Computed values

- SnS2 (space group Fd-3m), -2.4% uniaxial strain along [001]: HSE06 hybrid DFT (remark: without LO-TO splitting) highest-frequency Γ mode without LO–TO splitting 330 cm⁻¹; vs lab value: unstrained SnS2 (P-3m1): highest zone-centre phonon = 339 cm⁻¹ (single crystal, room-temperature far-infrared reflectivity)
- Pt3Fe3Sb2As (space group P-6), on the lattice of Fe3Ni3Sb2As: optB88-vdW calculated energy gap 0.00 eV
- ScSbSe (space group I4/mmm): DFT (PBEsol) bulk elastic modulus 77 GPa
- InPt6Si (space group P4/mmm): r2SCAN meta-GGA ρ 17.75 g/cm3, average nearest-neighbor distance ⟨d_NN⟩ 2.730 Å, unit cell dimension a 3.953 Å, c lattice constant 7.866 Å, average Si-site bond length (12 nearest neighbors) 2.737 Å
- GaPt5 (space group P2/m): DFT (PBEsol) electronic DOS in a window of about ±0.4 eV centered on the Fermi energy 0.804 states/eV per atom, maximum zone-centre phonon frequency ω_max of the modelled cell 209.5 cm⁻¹
- AlIn3N4 (space group R3m): MACE-MPA-0 (machine-learned potential) enthalpy of formation -0.24 eV per atom
- MgLuNO (space group P4/mmm), +2% biaxial strain in the (110) plane: DFT (PBEsol) calculated minimum direct band gap 0.731 eV
- Hf2CS (space group R3m): SCAN average volume per atom 14.6 Å³ per atom
- AgLaSb (space group P63/mmc): rSCAN average volume per atom 26.8 Å³ per atom
- Sn3NiSr (space group Fmm2): HSE06 hybrid DFT calculated energy gap 0.00 eV; vs lab value: Sn3NiSr (I4mm): band gap = 0 eV (a metal, no gap)
- beta-LiAl (space group Fd-3m), +1.5% biaxial strain in the (110) plane: DFT (PBEsol) electronic DOS in a window of about ±0.2 eV centered on the Fermi energy 0.198 states/eV per atom, mean carrier speed at the Fermi energy 5.498 10⁵ m/s, orientationally averaged unscreened plasma frequency 3.116 eV, (ρλ)_avg over directions 30.89 10⁻¹⁶ Ω m², strain energy E_s 2.479 meV per atom, mean biaxial stress (tension positive) 1.722 GPa
- ScInSe2 (space group P63/mmc), +2% biaxial strain in the (0001) plane: DFT (PBEsol) average volume per atom 24.8 Å³ per atom